DFT results

6R-TaS$_2$ by r2SCAN+rVV10 => volume per atom 19.4 A^3/atom [experiment: TaS2 (Fmm2): volume 35.06 Å³/atom (diffraction)]
BaGa$_4$ (#139) by r2SCAN+rVV10 => volume per atom 22.0 A^3/atom [experiment: volume 22.48 Å³/atom (diffraction)]
InAsSe (Pnma) by r2SCAN+rVV10 => volume per atom 26.8 A^3/atom
CON$_6$ (#62) by r2SCAN+rVV10 => volume per atom 12.8 A^3/atom [experiment: volume 13.58 Å³/atom (150 K, diffraction)]
Co$_8$Rh$_{15}$ZrS$_{32}$ (#8) by r²SCAN => volume per atom 17.1 A^3/atom
distorted 1T-NbTe$_2$ by rev-vdW-DF2 => volume per atom 26.2 A^3/atom [experiment: volume 26.20 Å³/atom (diffraction)]
NdMn$_4$Si$_2$ (#65) by r²SCAN => volume per atom 17.3 A^3/atom
ordered SrHg$_{0.875}$Zn$_{0.125}$S$_2$ (#2) by HSEsol => volume per atom 29.7 A^3/atom